Simulation summary

- AuZn3 (P-6m2): AM05 (remark: doubtful) Fermi-surface average of v_F 11.43 10⁵ m/s
- HgZnS2 (P6_3mc), P3m1 order with 50% unlike pairs: PBEsol density 6.174 g/cm^3, average nearest-neighbor distance 2.376 Å
- metacinnabar (mercury sulfide), on the lattice of CdS: PBEsol (remark: doubtful) polycrystalline longitudinal elastic wave velocity v_l 3.331 km/s, v_t (polycrystal) 1.321 km/s, elastic-constant Debye temperature T_D 152.8 K; vs experiment: unstrained HgS (cinnabar, P3121): longitudinal speed of sound 2.4 km/s, transverse speed of sound 1.27 km/s; unstrained HgS (phase not stated): Debye temperature 152 K (calorimetric, extrapolated to 0 K)
- Ag3In4 (I4/mmm), +1.5% biaxial strain in the (001) plane: PET-OMat-S (machine-learned potential) volume 22 Å³ per atom
- tantalum disulfide, free-standing 2D crystal: SevenNet-l3i5 (machine-learned potential) min. optical phonon freq. at Γ (imag. as negative) 139.2 cm^-1
- Ca6MgTl (R-3m): r2SCAN length of lattice vector a 5.802 Å, c 28.41 Å, density 2.822 g/cm^3, average nearest-neighbor distance 3.493 Å, shortest Tl nearest-neighbour distance 3.449 Å, maximum first-shell Tl–neighbour separation r_max 3.527 Å
- ScB7N8 (Amm2): PET-MAD-S 1.6 (machine-learned potential) (remark: doubtful: it includes the strain energy of another functional's geometry) formation enthalpy -1.1 eV per atom
- Cd2SeTe (P3m1): PBEsol formation enthalpy -0.5 eV per atom
- PbSi7 (Amm2): r2SCAN min. optical phonon freq. at Γ (imag. as negative) 47.25 cm^-1
- GeSi2O6 (C2), +1% biaxial strain in the (001) plane: rigid-ion Morse (force field) E_strain 0.614 meV/atom, average in-plane stress (tensile positive) 0.730 GPa
- tin dioxide (P6_222): SevenNet-0 (machine-learned potential) volume 23 Å³ per atom; vs experiment: SnO2 (P42/mnm): volume 11.91 Å³/atom (diffraction)
- AlB4N4P (Cm), at 5 GPa: rev-vdW-DF2 theoretical lowest direct bandgap 0.866 eV
- W2Mo2SeTe7 (P3m1), -1% biaxial strain in the (0001) plane: rev-vdW-DF2 strain perpendicular to the (0001) plane 0.527 %
- vanadium dihydride (Fm-3m), on the lattice of TiH2: CHGNet 0.3.0 (machine-learned potential) min. optical phonon freq. at Γ (imag. as negative) 407.8 cm^-1
- Tl2SrGeI6 (P4/mmm), at 1.5 GPa: PET-OMat-S (machine-learned potential) volume 44 Å³ per atom
- In3AlSb2As2 (C2): r2SCAN shortest In nearest-neighbour distance 2.655 Å, maximum first-shell In–neighbour separation r_max 2.831 Å
- delafossite copper indium oxide (R-3m): r2SCAN theoretical lowest direct bandgap 1.181 eV
- Mg3H4O5 (P-3m1), +2.4% uniaxial strain along [1-100]: PBE+D3(BJ) average transverse strain -0.445 %
- ZrSiC2 (P3m1), +1% biaxial strain in the (0001) plane: MACE-MPA-0 (machine-learned potential) (remark: without LO-TO splitting) maximum zone-center phonon frequency (no LO-TO splitting) 690 cm^-1
- MgZnO2 (R-3m), +3% uniaxial strain along [11-20]: LDA E_strain 6.362 meV/atom, σ (uniaxial, tension positive) 7.227 GPa
- YSc2Ga2N5 (R3m): PBE hole effective mass (harmonic mean over directions) 0.665 m0
- 3R-MoS2 (R3m), at 2 GPa: MACE-MPA-0+D3(BJ) (machine-learned potential) (remark: without LO-TO splitting) maximum zone-center phonon frequency (no LO-TO splitting) 495 cm^-1; vs experiment: MoS2 (P63/mmc) at ambient pressure: highest zone-centre phonon 470 cm⁻¹ (300 K, infrared reflectivity)
- laffittite (AgHgAsS3): PBE theoretical lowest direct bandgap 1.397 eV; vs experiment: optical gap 1.9 eV (at an unstated temperature)
- TaVO5 (Cmcm), on the lattice of TaNbO5: HSE06 theoretical energy band gap 1.2 eV